Calculated properties

Formula, Space group, Theory, Remark, Result, observed
Gd2Si2O7, P21/c, DFT-r2SCAN, -, energy gain of the most stable altermagnetic configuration over the lowest non-altermagnetic one -0.3 meV per magnetic atom, -
FeO2, #12, DFT-r2SCAN, the magnetic order is undecided, net spin moment 0.00 μB per atom, -
Mg3NF3, #221, DFT-r2SCAN, -, cell volume per atom 10.6 Å^3/atom, volume 10.71 Å³/atom (diffraction)
KCu2Cl4F, #14, DFT-r2SCAN, -, net spin moment 0.00 μB per atom, -
Zr3TaN4, #166, DFT-r2SCAN, -, heat of formation -1.71 eV/atom, -
AlAs, -, DFT-r2SCAN, -, heat of formation -0.63 eV/atom, formation enthalpy -116.3 kJ/mol (298.15 K)
HfAlB4, #55, DFT-r2SCAN, -, B_0 219 GPa, -
Y2C3Sb, #166, r2SCAN+rVV10, -, heat of formation -0.43 eV/atom, -